## trigonal Cu5Zn (P-3m1), +1.2% isotropic strain within the (11-20) plane
DFT-PBEsol results
strain normal to the (11-20) plane: -1.111 %

## Ge3Si (P-4m2)
DFT-PBE results
elastic Debye temperature: 390.5 K

## trigonal Y3C2Br (P-3m1), -1.5% isotropic strain within the (0001) plane
DFT-r2SCAN results
theoretical band gap: 0.32 eV

## B2 TiCu (Pm-3m)
DFT-PBE results
density: 6.297 g/cm³
mean distance to the nearest neighbour: 2.672 Å
lattice constant a: 3.086 Å
shortest distance from Cu to another atom: 2.672 Å
measured: TiCu (amorphous): density = 6.25 g/cm³

## B2 AuCd (Pm-3m)
SevenNet-l3i5 (machine-learned potential) results
elastic constant C11: 78.20 GPa
elastic constant C12: 90.79 GPa
elastic constant C44: 11.48 GPa
measured: C11 = 90.3 GPa (bcc, ordered, single crystal), C12 = 82.9 GPa (bcc, ordered, single crystal), C44 = 43.9 GPa (bcc, ordered, single crystal)

## 4H-GeC (P6_3mc), -1% isotropic strain within the (0001) plane
SCAN results
volume: 11.7 Å³ per atom

## rhombohedral MgZnO2 (R-3m), -0.5% isotropic strain within the (0001) plane
PBE+D3(BJ) results
energy relative to the unstrained cell: 0.732 meV/atom
mean in-plane stress, positive in tension: -1.813 GPa

## rhombohedral CaAl2HfO6 (R32)
DFT-PBEsol results
theoretical band gap: 3.99 eV

## Ru2Cl3Br3 (Amm2), +0.8% biaxial strain in the (001) plane
rVV10 results
density of states within about 0.2 eV of the Fermi level: 0.758 states/eV per atom
energy relative to the unstrained cell: 0.728 meV/atom
mean in-plane stress, positive in tension: 0.460 GPa

## PbAl2HfO6 (P4/mmm)
MACE-MPA-0+D3(BJ) (machine-learned potential) results
volume: 10.3 Å³ per atom

## trigonal Nb2O3Se (P3m1), -3% isotropic strain within the (0001) plane
PBE+D3(BJ) results
strain normal to the (0001) plane: 1.428 %

## tetragonal GeSi5N8 (I-4), -2% isotropic strain within the (110) plane
GFN1-xTB (tight binding) results
theoretical band gap: 4.04 eV

## tetragonal MnPtCo2 (P4mm)
PET-OMat-S (machine-learned potential) results
formation energy: -0.06 eV per atom

## monoclinic Pt4SiPb3 (Pm)
DFT-PBEsol results
formation energy: -0.25 eV per atom

## monoclinic TaNb2N3 (P2_1/m), -2% uniaxial strain parallel to [001]
DFT-PBE results
density of states within about 0.4 eV of the Fermi level: 0.413 states/eV per atom

## orthorhombic PdBi2 (Pnnm)
DFT-PBE results
volume: 28.0 Å³ per atom
measured: PdBi2 (I4/mmm): volume = 24.46 Å³/atom (diffraction)